Computed values

* TaNbIr2 (space group P4/mmm), -1.6% biaxial strain in the (001) plane: PBE D(E) averaged from about 0.2 eV below to about 0.2 eV above EF 0.810 states/eV per atom
* SiO2 (space group P6322), +0.75% biaxial strain in the (11-20) plane: HSE06@PBE calculated minimum direct band gap 7.262 eV [lab value: unstrained SiO2 (P42/mnm): optical gap = 8.75 eV (single crystal, 290 K, optical absorption threshold)]
* cubic SrTiO3 (space group Pm-3m, No. 221), under biaxial strain of -1.6% in the (001) plane: LDA theoretical density 5.412 g/cm^3, ⟨dNN⟩ 2.067 Å, shortest Sr–neighbor distance in the first coordination shell 2.687 Å, longest Sr bond length in the first coordination shell 2.722 Å, strain component in the direction normal to (001) 0.970 % [lab value: unstrained SrTiO3 (Pm-3m): density = 5.13 g/cm³ (specific gravity)]
* SnGe (space group P63mc): PBEsol (remark: without LO-TO splitting) maximum zone-center phonon frequency (no LO-TO splitting) 233 cm-1
* LiCdAuSn (space group F-43m, No. 216), keeping the LiInAuSn lattice: optB88-vdW (remark: doubtful) avg. Fermi velocity vF 9.677 10⁵ m/s
* FeCo2Ni (space group P2/m, No. 10), keeping the FeCo2Pd lattice: optB86b-vdW net magnetic moment μ 1.65 Bohr magnetons per atom
* InGaP2 (space group P3m1, No. 156), [11-20], [1-100] shear strain component = +4.5%: PBE minimum optical phonon frequency ω_min at the Γ point (imaginary modes negative) 76.67 cm-1
* Ge2Sc2Te5 (space group P-3m1): PET-OMat-S (machine-learned potential) bulk modulus 35 GPa
* Hf5ZrCN5 (space group P3m1, No. 156), under 8 GPa pressure: PBE volume 11.6 Å^3/atom
* TiReS2Se2 (space group P-6m2, No. 187), -2.25% (0001) biaxial strain, out-of-plane dimension fixed: LAK D(E) averaged from about 0.2 eV below to about 0.2 eV above EF 0.473 states/eV per atom, near-EF spin polarization 95.21 %
* LiYTe2 (space group R-3m, No. 166), keeping the LiSbTe2 lattice: PET-OMat-S (machine-learned potential) minimum optical phonon frequency ω_min at the Γ point (imaginary modes negative) 87.95 cm-1
* V4CdO8 (space group C2/m, No. 12): r²SCAN maximum local spin moment 1.790 μB
* TiNb2TaSi4 (space group Pmm2), +1% uniaxial strain along [100]: PBE D(E) averaged from about 0.2 eV below to about 0.2 eV above EF 0.463 states/eV per atom
* NiAs-type PtSb (space group P63/mmc, No. 194): PBE theoretical density 12.29 g/cm^3, ⟨dNN⟩ 2.789 Å, a 4.221 Å, c 5.548 Å, average distance from the Pt site to its 8 nearest neighbors 2.797 Å [lab value: a = 4.13, c = 5.472 Å (NiAs type)]
* MoGa4 (space group Immm, No. 71), under 2 GPa pressure: PBEsol longest Mo bond length in the first coordination shell 2.815 Å, relative volume variation -1.695 %
* HCl (space group I4mm, No. 107), under 3 GPa pressure: LDA CBM effective mass 0.50 m_e